First-principles data

DFT-PBEsol predicts that Al$_{2}$CS (R3m) (uniaxial strain ∥ [1$\bar{1}$00]: +1%, transverse dimensions constant) has an E(ε) − E(0) of 1.059 meV atom⁻¹ and a σ (uniaxial, tension positive) of 2.196 GPa.
DFT (LDA) predicts that h-BN (P6$_{3}$/mmc) (remark: doubtful) has a directional harmonic mean hole mass ⟨1/m$_{h}$*⟩⁻¹ of 0.959 m₀.
DFT-r2SCAN predicts that TaNb2W3C5 (Cm) (-1% biaxial strain in the (010) plane) has a maximum first-shell bond length around carbon of 2.257 Å and an out-of-plane strain ε$_{⊥}$ for the (010) orientation of 0.682 %.
GFN1-xTB (tight binding) gives GeSi2N4 (Cc) (-1.6% uniaxial strain along [010]) an average volume per atom of 10.8 Å³ per atom.
DFT-PBE gives In$_{5}$AlN$_{3}$As$_{3}$ (Cm) (+0.75% uniaxial deformation along [010]) a maximum first-shell bond length around aluminum of 1.931 Å and a mean transverse normal strain of -0.231 %.
rSCAN predicts that rock salt CdTe ((001) biaxial strain, ε = -4.5%) has a mean density of states in a window of roughly ±0.2 eV centred on E$_{F}$ of 0.265 states/eV per atom, a mean Fermi velocity ⟨v$_{F}$⟩ of 6.449 10⁵ m/s, an E(ε) − E(0) of 40.36 meV atom⁻¹ and a ⟨σ$_{∥}$⟩ (tension positive) of -5.710 GPa.
DFT-PBEsol predicts that ordered Ba0.5Sr0.5HfO3 (P4/mmm, No. 123) ((100) in-plane biaxial strain of +2%, no out-of-plane cell relaxation) (remark: doubtful) has a directional harmonic mean hole mass ⟨1/m$_{h}$*⟩⁻¹ of 1.226 m₀ and an E(ε) − E(0) of 13.80 meV atom⁻¹.
DFT-PBEsol gives SrRuN$_{2}$ (P4/nmm) a mean density of states in a window of roughly ±0.2 eV centred on E$_{F}$ of 0.617 states/eV per atom.
SevenNet-0 (machine-learned potential) gives YMg$_{2}$ Laves phase an average volume per atom of 26.0 Å³ per atom. In experiments on it, the volume is 25.47 Å³/atom (diffraction).
DFT-PBEsol predicts that a nanosheet of Zr$_{2}$Sn$_{2}$SSe$_{7}$ (uniaxially strained in-plane by +1.2%, normal to a shortest lattice vector) has a calculated E$_{gap}$ of 0.00 eV.
PW91 predicts that Hf$_{5}$CN$_{4}$ (I4/m) has a Fermi-level density of states of 0.247 states/eV per atom.
PET-OMAD-S (machine-learned potential) gives a nanosheet of PdNb$_{2}$S$_{6}$ (under an in-plane biaxial strain of +3.6%) an E(ε) − E(0) of 25.65 meV atom⁻¹ and a mean in-plane 2D stress (positive = tensile) of 3.313 N/m.
DFT-PBE gives wurtzite MgTe (wurtzite input cell) a calculated E$_{gap}$ of 2.36 eV. As measured, it has a band gap of 3.49 eV (β, wurtzite, direct).
DFT-r2SCAN gives PbSnBi2 (R3m) (at 6 GPa) (remark: doubtful) a mean Fermi velocity ⟨v$_{F}$⟩ of 10.34 10⁵ m/s.
DFT-PBEsol predicts that fluorite-type SnO$_{2}$ (Fm$\bar{3}$m) (remark: doubtful) has a mean density of states in a window of roughly ±0.2 eV centred on E$_{F}$ of 0.028 states/eV per atom.
LAK predicts that ordered W$_{0.5}$Mo$_{0.5}$N (Pmc2$_{1}$) ((100) biaxial strain, ε = +3%) has a mean density of states in a window of roughly ±0.2 eV centred on E$_{F}$ of 0.382 states/eV per atom.
PBE+D3 gives Ga4TeSeS2 (P3m1) (remark: without LO-TO splitting) a top zone-centre optical mode of 321 cm^-1.
SevenNet-l3i5 (machine-learned potential) gives CuAgBr$_{2}$ (R3m) a lowest optical phonon frequency at Γ (imaginary shown as negative) of 24.72 cm^-1.
SCAN predicts that Ge$_{6}$SeTe$_{5}$ (Cm) ((001) biaxial strain, ε = -1%) has an E(ε) − E(0) of 1.134 meV atom⁻¹ and a ⟨σ$_{∥}$⟩ (tension positive) of -0.647 GPa.
DFT (LDA) gives SnSiGeO$_{6}$ (P2) (at p = 4 GPa) a maximum first-shell bond length around oxygen of 1.917 Å and a ΔV/V$_{0}$ of -5.603 %.
DFT-PBE predicts that CeVO4 (I41/amd) (+1.6% biaxial strain in the (100) plane) has a net magnetic moment μ of 0.17 μ_B/atom.
PBE+D3(BJ) predicts that TaNb$_{3}$S$_{4}$Se$_{4}$ (P3m1) has an average volume per atom of 20.0 Å³ per atom.
TPSS predicts that TiHfCN (R3m) (remark: doubtful: it includes the strain energy of another functional's geometry) has a heat of formation of -1.46 eV/atom.
DFT-PBEsol predicts that Mo$_{4}$AlC$_{3}$ (P6$_{3}$/mmc) (+1.5% uniaxial deformation along [11$\bar{2}$0]) has an average volume per atom of 11.9 Å³ per atom.
MS2 gives VTaC$_{2}$ (P$\bar{6}$m2) a calculated E$_{gap}$ of 0.00 eV.
DFT-PBEsol predicts that HfN (P6$_{3}$/mmc) has an average volume per atom of 11.3 Å³ per atom. Measurements on HfN (Fm-3m) find a volume of 11.53 Å³/atom (diffraction).
SCAN gives defect chalcopyrite ZnGa$_{2}$S$_{4}$ (I$\bar{4}$) a CBM effective mass of 0.24 m₀.
PET-OMat-S (machine-learned potential) predicts that CoNi2B3 (C2/m) has a G$_{VRH}$ of 116.0 GPa, a polycrystalline Young's modulus (Hill) of 304.3 GPa, an E − E(Amm2 ordering) of -1.354 meV atom⁻¹, a ν$_{H}$ of 0.311, a polycrystalline longitudinal elastic wave velocity v$_{l}$ of 7.635 km s⁻¹ and a polycrystalline shear wave velocity of 3.995 km s⁻¹.
DFT-r2SCAN gives rhombohedral B$_{13}$C$_{2}$ ((10$\bar{1}$0) biaxial strain, ε = -1.5%) an average volume per atom of 7.2 Å³ per atom.
DFT-PBE predicts that ordered Ta$_{0.25}$Nb$_{0.75}$N (Pmm2) has a G$_{VRH}$ of 237.6 GPa, a polycrystalline Young's modulus (Hill) of 571.0 GPa, a ν$_{H}$ of 0.202, a polycrystalline longitudinal elastic wave velocity v$_{l}$ of 8.062 km s⁻¹ and a polycrystalline shear wave velocity of 4.928 km s⁻¹.
vdW-DF-cx gives defect chalcopyrite CdIn$_{2}$Te$_{4}$ (I$\bar{4}$) an average volume per atom of 34.6 Å³ per atom. Measurements on it find a volume of 34.10 Å³/atom (diffraction).
DFT-r2SCAN predicts that ordered Nb$_{0.5}$Ta$_{0.5}$C (P4/mmm) (constrained to the HfTaC$_{2}$ lattice) (remark: without LO-TO splitting) has a top zone-centre optical mode of 557 cm^-1.